Computed values

We ran PET-OMAD-S (machine-learned potential) on tetragonal ordered Hg0.75Zn0.25Te in P-4m2 (ε_biax = +1.2% in the (001) plane) and found that its V/N is 33 Å³/atom. When hexagonal WV4TaC6 in P-6 is calculated with r2SCAN meta-GGA, the DOS within ~0.4 eV of EF is 0.829 states/eV per atom. We ran r2SCAN meta-GGA on B1 quicklime (external pressure of 12 GPa) and found that its calculated direct gap Eg,dir is 4.496 eV. Experiment gives CaO (Fm-3m) at ambient pressure a smallest direct gap of 7.08 eV (assigned to Γ though others put the least direct gap at X, at an unstated temperature). We ran DFT (PBEsol) on InAlPSb in Pmm2 and found that its longest Al–neighbour distance in the first coordination sphere is 2.634 angstrom.